First-principles data

With AM05, we obtain for a neutral molybdenum interstitial in molybdic oxide (MoO3) (Pm-3m) (32-site supercell) an average DOS within approximately ±0.4 eV of the Fermi level of 0.384 states/eV per atom. In the lab, undoped BiSb3Te6 (alloy, R-3m) shows a band gap of 0.17 eV (FTIR absorption edge). With DFT-PBE, we obtain for arsenic substituting for tellurium (site 3 of 6) in BiSb3Te6 (P1) (1/18 substitution) a computed max. energy gap near EF of 0.246 eV and a computed gap between the highest occupied and lowest unoccupied levels of 0.000 eV.